Calculated properties

Task: estimate the r²SCAN result for Ca3Cu2Zn2P4 (P-3m1).
Answer: volume 19 Å³/atom
Experiment gives it a volume of 18.71 Å³/atom (diffraction).

Task: estimate the r²SCAN+D3(BJ)-ATM result for Ruddlesden–Popper Sr3Ti2O7.
Answer: volume 13 Å³/atom
In the lab, it shows a volume of 12.92 Å³/atom (diffraction).

Q: What does SevenNet-l3i5 (machine-learned potential) give for CaIrAs (P-6m2)?
A: The volume is 21 Å³/atom.

Q: What does PET-OMat-S (machine-learned potential) give for InNiO2 (C2/m) (remark: doubtful: it relaxed to a cell whose proportions differ from the given one's by over 8%)?
A: The volume is 13 Å³/atom.

Q: What does PBEsol give for HfNb2TaC4 (P2/m)?
A: The volume is 11 Å³/atom.

Q: What does rigid-ion Morse (force field) give for magnesium aluminum oxide spinel (-1% [110] uniaxial strain)?
A: The volume is 9 Å³/atom.
Experimentally, unstrained MgAl2O4 (Fd-3m) has a volume of 9.45 Å³/atom (diffraction).

Q: What does MACE-MPA-0 (machine-learned potential) give for CdBiAs (P3m1)?
A: The volume is 28 Å³/atom.

Task: estimate the PET-OMat-S (machine-learned potential) result for Pb2HgSn2S5 (R-3m).
Answer: volume 25 Å³/atom

Task: estimate the PBEsol result for HgCd2S2Se (Imm2).
Answer: volume 26 Å³/atom

Q: What does LDA give for AuAl (Pnma)?
A: The volume is 17 Å³/atom.

Task: estimate the HSE06 result for TaTiMo10 (P-1).
Answer: volume 16 Å³/atom

Task: estimate the r²SCAN result for SrCaBi3 (C2/c).
Answer: volume 34 Å³/atom

Q: What does PET-OMat-S (machine-learned potential) give for YNiSb (P63/mmc)?
A: The volume is 21 Å³/atom.
Experimentally, YNiSb (F-43m) has a volume of 20.96 Å³/atom (diffraction).

Task: estimate the TPSS result for CsNaCdS2 (I-4m2).
Answer: volume 29 Å³/atom

Q: What does r²SCAN give for SrC2-II (C2/c)?
A: The volume is 19 Å³/atom.
When SrC2 (C2/c) is measured, the volume is 19.25 Å³/atom (diffraction).

Q: What does optB88-vdW give for Rb2SBr4I2 (C2/m)?
A: The volume is 35 Å³/atom.

Q: What does PET-OMat-S+D3(BJ) (machine-learned potential) give for RbLiSnCl6 (P312) (ε_biax = -0.8% in the (0001) plane)?
A: The volume is 29 Å³/atom.

Task: estimate the r²SCAN-L result for Ti2NbGe6 (C222).
Answer: volume 16 Å³/atom

Task: estimate the PET-OMAD-S (machine-learned potential) result for Cd2Hg2ZnS5 (R3m).
Answer: volume 24 Å³/atom

Q: What does r²SCAN give for CdHgZn2S4 (Amm2)?
A: The volume is 22 Å³/atom.

Q: What does r²SCAN+D3(BJ)-ATM give for Sr3VBiO8 (R3m)?
A: The volume is 15 Å³/atom.

Task: estimate the r²SCAN result for Ti4WRu3 (P4/mmm).
Answer: volume 15 Å³/atom

Q: What does r²SCAN give for Sc4GaAlN6 (Amm2)?
A: The volume is 11 Å³/atom.

Task: estimate the PBEsol+D3 result for Al2BAs3 (Imm2) (ε_biax = +0.5% in the (100) plane).
Answer: volume 19 Å³/atom